With r2SCAN+U with independent particles and HSE06's gap, at long wavelengths, we obtain for PtVO4 (#109) (gap: HSE06, wavelength: 589, thickness: 500) a n(0) (IPA) of 2.913 and an IPA birefringence Δn(0) in the static limit of 0.162. Calculations on alpha-bismuth iron oxide (gap: own, wavelength: 193, thickness: 500) with r2SCAN+U with independent particles and r2SCAN+U's gap, at long wavelengths yield a n(0) (IPA) of 2.60 and an IPA birefringence Δn(0) in the static limit of 0.105. Experiment gives it a size of the birefringence of 0.34 (at 550 nm, optically negative, 297 K, retardation measured on an oblique cut). Experiment gives BiFeO3 (R3c) a refractive index of 2.91 (at 1550 nm, 298 K, polycrystalline film, graded-index model, spectroscopic ellipsometry). With r2SCAN with independent particles and HSE06's gap, at long wavelengths, we obtain for Rb2HfO3 (#63) (gap: HSE06, wavelength: 589, thickness: 500) a n(0) (IPA) of 1.749 and an IPA birefringence Δn(0) in the static limit of 0.044. With r2SCAN+U with independent particles and HSE06's gap, at long wavelengths, we obtain for FeAlTiO5 (#36) (gap: HSE06, wavelength: 589, thickness: 500) a n(0) (IPA) of 2.07 and an IPA birefringence Δn(0) in the static limit of 0.089. Calculations on Cr2Ta2O11 (#166) (gap: G0W0, wavelength: 193, thickness: 500) with r2SCAN with independent particles and G0W0's gap, at long wavelengths yield a n(0) (IPA) of 2.12 and an IPA birefringence Δn(0) in the static limit of 0.013. Calculations on Ag2Ta4O11 (R-3c) (gap: own, wavelength: 589, thickness: 500) with r2SCAN with independent particles and r2SCANh's gap, at long wavelengths yield a n(0) (IPA) of 2.24 and an IPA birefringence Δn(0) in the static limit of 0.085. With r2SCAN+U with independent particles and HSE06's gap, at long wavelengths, we obtain for NdCu3Fe4O12 (#204) (gap: HSE06, wavelength: 589, thickness: 30) a n(0) (IPA) of 2.84 and an IPA birefringence Δn(0) in the static limit of 0.000. Calculations on ScSbTe (#62) (gap: HSE06, wavelength: 589, thickness: 500) with r2SCAN with independent particles and HSE06's gap, at long wavelengths yield a n(0) (IPA) of 5.031 and an IPA birefringence Δn(0) in the static limit of 1.326. With r2SCAN with independent particles and HSE06's gap, at long wavelengths, we obtain for γ-calcium orthosilicate (#62) (gap: HSE06, wavelength: 589, thickness: 500) a n(0) (IPA) of 1.652 and an IPA birefringence Δn(0) in the static limit of 0.007. Measurements on it find a refractive index of 1.654 (γ, at 589 nm, greatest principal value) and a size of the birefringence of 0.012 (γ). With r2SCAN with independent particles and HSE06's gap, at long wavelengths, we obtain for Mg2Ti3O8 (P63mc) (gap: HSE06, wavelength: 589, thickness: 500) a n(0) (IPA) of 2.10 and an IPA birefringence Δn(0) in the static limit of 0.229. Calculations on mercury(I) tungstate (#15) (gap: G0W0, wavelength: 589, thickness: 500) with r2SCAN with independent particles and G0W0's gap, at long wavelengths yield a n(0) (IPA) of 2.27 and an IPA birefringence Δn(0) in the static limit of 0.377. With r2SCAN with independent particles and HSE06's gap, at long wavelengths, we obtain for K2ZnO2 (#72) (gap: HSE06, wavelength: 589, thickness: 500) a n(0) (IPA) of 1.73 and an IPA birefringence Δn(0) in the static limit of 0.064. With r2SCAN with independent particles and HSE06's gap, at long wavelengths, we obtain for CaBiTaO5 (#4) (gap: HSE06, wavelength: 589, thickness: 500) a n(0) (IPA) of 2.15 and an IPA birefringence Δn(0) in the static limit of 0.094. With r2SCAN with independent particles and HSE06's gap, at long wavelengths, we obtain for InAl2N3 (Cmc21) (gap: HSE06, wavelength: 589, thickness: 500) a n(0) (IPA) of 2.17 and an IPA birefringence Δn(0) in the static limit of 0.026. With r2SCAN+U with independent particles and r2SCAN+U's gap, at long wavelengths, we obtain for Gd2Mo4O15 (#14) (gap: own, wavelength: 589, thickness: 30) a n(0) (IPA) of 2.09 and an IPA birefringence Δn(0) in the static limit of 0.066. Calculations on BiMnAlO5 (#55) (gap: HSE06, wavelength: 589, thickness: 500) with r2SCAN+U with independent particles and HSE06's gap, at long wavelengths yield a n(0) (IPA) of 2.37 and an IPA birefringence Δn(0) in the static limit of 0.077. Calculations on Rb2CdSnS4 (#121) (gap: own, wavelength: 589, thickness: 500) with r2SCAN with independent particles and HSEsol's gap, at long wavelengths yield a n(0) (IPA) of 2.15 and an IPA birefringence Δn(0) in the static limit of 0.173. Calculations on cubic K2Sn2O3 (gap: HSE06, wavelength: 589, thickness: 500) with r2SCAN+rVV10 with independent particles and HSE06's gap, at long wavelengths yield a n(0) (IPA) of 2.17 and an IPA birefringence Δn(0) in the static limit of 0.000. With r2SCAN+rVV10 with independent particles and HSE06's gap, at long wavelengths, we obtain for chalcopyrite CuBSe2 (gap: HSE06, wavelength: 589, thickness: 500) a n(0) (IPA) of 2.848 and an IPA birefringence Δn(0) in the static limit of 0.023. With r2SCAN+rVV10 with independent particles and HSE06's gap, at long wavelengths, we obtain for Al2GeSe (#122) (gap: HSE06, wavelength: 589, thickness: 500) a n(0) (IPA) of 3.00 and an IPA birefringence Δn(0) in the static limit of 0.045. Calculations on CaMgB2O5 (#14) (gap: HSE06, wavelength: 589, thickness: 500) with r2SCAN with independent particles and HSE06's gap, at long wavelengths yield a n(0) (IPA) of 1.65 and an IPA birefringence Δn(0) in the static limit of 0.040. Calculations on BiGeTe3 (#162) (gap: own, wavelength: 589, thickness: 500) with r2SCAN+rVV10 with independent particles and r2SCAN+rVV10's gap, at long wavelengths yield a n(0) (IPA) of 4.08 and an IPA birefringence Δn(0) in the static limit of 0.176. Calculations on barium zinc oxysulfide (#63) (gap: HSE06, wavelength: 589, thickness: 500) with r2SCAN with independent particles and HSE06's gap, at long wavelengths yield a n(0) (IPA) of 2.14 and an IPA birefringence Δn(0) in the static limit of 0.150. Calculations on CdGaSbTe (#160) (gap: HSE06, wavelength: 589, thickness: 500) with r2SCAN with independent particles and HSE06's gap, at long wavelengths yield a n(0) (IPA) of 3.36 and an IPA birefringence Δn(0) in the static limit of 0.185.